DFT results

spinel Al5CuS8
functional: HSE06
calculated VBM–CBM gap: 2.49 eV

Nowotny–Juza CdLiAs
functional: r2SCAN
calculated VBM–CBM gap: 0.44 eV

CdMgSeS in P3m1, no. 156
functional: HSE06
calculated VBM–CBM gap: 2.42 eV

K2NaInSb2 in Cmce
functional: G0W0 with spin-orbit coupling
calculated VBM–CBM gap: 1.36 eV

marokite-type Mn3O4
functional: r2SCAN
calculated VBM–CBM gap: 0.96 eV

GeSbSe in C2/m, no. 12
functional: HSE06
calculated VBM–CBM gap: 0.54 eV

YBiP2O8 in I-4m2, no. 119
functional: HSE06
calculated VBM–CBM gap: 6.24 eV

Ni4La3Ge4 in Immm, no. 71
functional: r2SCAN
calculated VBM–CBM gap: 0.00 eV

InGeTe3 in R-3, no. 148
functional: r²SCAN+rVV10
calculated VBM–CBM gap: 0.87 eV

orthorhombic ZnGeN2 in Pna21, no. 33
functional: HSE06
calculated VBM–CBM gap: 3.25 eV
measured: band gap 3.3 eV (orthorhombic)

Ru2BiO7 in I212121, no. 24
functional: r2SCAN
calculated VBM–CBM gap: 0.00 eV

ScBiSe3 in Pnma, no. 62
functional: rev-vdW-DF2
calculated VBM–CBM gap: 1.01 eV

Ti2MnMgO6 in R3, no. 146
functional: HSE06
calculated VBM–CBM gap: 3.39 eV

cuspidine-type Ga2Gd4O9
functional: r2SCAN
calculated VBM–CBM gap: 4.13 eV

CaBeAsF in P4/nmm
functional: HSE06
calculated VBM–CBM gap: 1.82 eV

Y4Ra3O9 in R32, no. 155
functional: HSE06
calculated VBM–CBM gap: 4.43 eV

BiBaNa in P-62m, no. 189
functional: HSE06
calculated VBM–CBM gap: 0.84 eV

β-CuSCN in P63mc, no. 186
functional: HSE06
calculated VBM–CBM gap: 3.20 eV
measured: band gap 3.6 eV

Ga4SnSb2Te in I-4
functional: HSE06
calculated VBM–CBM gap: 0.58 eV

AgCs5O2Te in P4/mmm, no. 123
functional: HSE06
calculated VBM–CBM gap: 2.23 eV

Cu13Li3 in Im-3m, no. 229
functional: r2SCAN
calculated VBM–CBM gap: 0.00 eV

GeV3O9 in P4/ncc, no. 130
functional: r²SCAN+U
calculated VBM–CBM gap: 1.39 eV

PtVO4 in Cmmm
functional: r²SCAN+U+rVV10
calculated VBM–CBM gap: 0.11 eV

V3MnLi2O8 in R3, no. 146
functional: HSE06
calculated VBM–CBM gap: 2.76 eV

Cd3LiRbS4 in Cm, no. 8
functional: r²SCANh
calculated VBM–CBM gap: 2.70 eV

beta-Ga2Se3 in Cc, no. 9
functional: HSE06
calculated VBM–CBM gap: 2.11 eV
measured: band gap 1.98 eV (β, 300 K, indirect, optical absorption)

Ga2Co3Er in P6/mmm, no. 191
functional: r2SCAN
remark: 4f levels left out
calculated VBM–CBM gap: 0.00 eV

YBaF5 in C2/c, no. 15
functional: G0W0 with spin-orbit coupling
calculated VBM–CBM gap: 11.58 eV

Pd5CaAs2 in I4/mmm, no. 139
functional: r2SCAN
calculated VBM–CBM gap: 0.00 eV

CrTiC2 in R-3m, no. 166
functional: PBEsol
calculated VBM–CBM gap: 0.00 eV

SrTeO4 in Pbcn
functional: r2SCAN
calculated VBM–CBM gap: 3.20 eV

GaCu2BSe4 in I-4, no. 82
functional: HSE06
calculated VBM–CBM gap: 2.11 eV